First-principles data

1. VNbO4 (vanadium niobium oxide) (space group Imm2): DFT-PBEsol (remark: doubtful) mean density of states in a window of roughly ±0.2 eV centred on EF 0.224 states/eV per atom, degree of spin polarisation around EF 81.83 %
2. Ti4MoCN4 (space group Imm2), +0.75% uniaxial strain along [010]: SevenNet-0 (machine-learned potential) cell volume per atom 10 Å³/atom
3. Pt2PdNiSi4 (platinum palladium nickel silicide) (space group Pm), biaxially strained by -2% in the (100) plane: DFT-PBEsol cell length a 5.559 Å, b lattice parameter 3.453 Å, length of lattice vector c 5.754 Å, ρ_calc 10.04 g cm⁻³, mean nearest-neighbour (NN) spacing 2.357 Å, smallest first-neighbour distance of silicon 2.322 Å
4. WMoN2 (tungsten molybdenum nitride) (space group Pmm2), -0.75% uniaxial deformation along [100]: r²SCAN+SOC mean density of states in a window of roughly ±0.2 eV centred on EF 0.513 states/eV per atom, average Fermi velocity 5.382 10⁵ m/s
5. Cu3TeS3Cl (space group R3m), -2.4% biaxial strain in the (10-10) plane: PW91 average electron effective mass 0.36 m_0
6. wurtzite indium antimonide, shear strain of +2.25% between the [1-100] and [11-20] directions: mBJ calculated Eg^dir 0.547 eV [measured: unstrained InSb (F-43m): band gap = 0.16 eV]
7. Cu3Mg2CdSb4 (copper magnesium cadmium antimonide) (space group P-42m): RPBE cell volume per atom 27 Å³/atom
8. L12 LaPb3 (space group Pm-3m): AM05 cell volume per atom 30 Å³/atom [measured: volume = 30.16 Å³/atom (diffraction)]
9. Cd2SSe (space group P3m1), -3.6% (0001) biaxial strain, out-of-plane dimension fixed: DFT-r2SCAN calculated energy band gap 1.2 eV
10. Ge3Si3N8 (space group C2), +1.2% uniaxial deformation along [001]: DFT (LDA) d_max from Si to its first coordination shell 1.754 Å, ⟨ε⊥⟩ -0.445 %
11. In3AlN2As2 (space group R3m): DFT-PBE mean density of states in a window of roughly ±0.2 eV centred on EF 0.093 states/eV per atom
12. MgCdTe2 (magnesium cadmium telluride) (space group R-3m): DFT-PBEsol (remark: doubtful) mean density of states in a window of roughly ±0.2 eV centred on EF 0.203 states/eV per atom
13. MgSc2PbO6 (magnesium scandium lead oxide) (space group Imm2): DFT-r2SCAN cell volume per atom 12 Å³/atom
14. Mg2TiSiO6 (space group R3), -1.2% uniaxial deformation along [0001]: DFT-PBEsol (remark: doubtful) hole conductivity effective mass (directional harmonic mean) 2.157 m_0
15. SnSiO4 (space group I41md), +2.4% biaxial strain in the (001) plane, other dimensions held: DFT-r2SCAN mean nearest-neighbour (NN) spacing 1.820 Å, smallest first-neighbour distance of tin 2.046 Å, d_max from Sn to its first coordination shell 2.061 Å
16. Ba2SnPbO6 (barium tin lead oxide) (space group P4/mmm): vdW-DF-cx (remark: doubtful) mean density of states in a window of roughly ±0.2 eV centred on EF 0.081 states/eV per atom
17. Li2GeWS6 (space group R3): DFT-PBEsol ρ_calc 4.085 g cm⁻³, mean nearest-neighbour (NN) spacing 2.323 Å, cell length a 6.144 Å, length of lattice vector c 17.26 Å, mean bond length between the W site and its 6 nearest neighbours 2.374 Å
18. Hf3InN4 (hafnium indium nitride) (space group Pm-3m): DFT-r2SCAN (remark: doubtful: the average over energy may be far from the value at the Fermi level itself, and can even change the other way) mean density of states in a window of roughly ±0.2 eV centred on EF 0.257 states/eV per atom
19. In3AlO6 (indium aluminum oxide) (space group R3), biaxially strained by +0.8% in the (0001) plane: DFT (LDA) average electron effective mass 0.18 m_0
20. L12 LuAl3 (space group Pm-3m): DFT (LDA) mean density of states in a window of roughly ±0.2 eV centred on EF 0.307 states/eV per atom
21. TiSeTe (space group P-3m1), biaxially strained by +2% in the (0001) plane: PBE+D3(BJ) cell length a 3.636 Å, length of lattice vector c 12.58 Å, ρ_calc 5.866 g cm⁻³, mean nearest-neighbour (NN) spacing 2.637 Å, smallest first-neighbour distance of tellurium 2.807 Å, d_max from Te to its first coordination shell 2.807 Å [measured: unstrained TiSeTe (CdI2 type, P-3m1): density = 5.79 g/cm³ (X-ray diffraction)]
22. Cd7Ge (cadmium germanide) (space group P4/mmm): DFT-PBE K0 59 GPa
23. BaAl2TiO6 (barium aluminum titanium oxide) (space group P4/mmm): MACE-MPA-0 (machine-learned potential) second-order elastic constant C44 64.65 GPa, Poisson's ratio (Hill) 0.295, polycrystalline longitudinal sound velocity 7.311 km s⁻¹, transverse elastic wave velocity in the polycrystal 3.940 km s⁻¹, θD from the mean sound velocity 595.1 K
24. vanadium oxytrifluoride (space group Pnc2), biaxially strained by -1.5% in the (100) plane: PBE+D3(BJ) d_max from F to its first coordination shell 1.913 Å, strain perpendicular to the (100) plane 0.249 %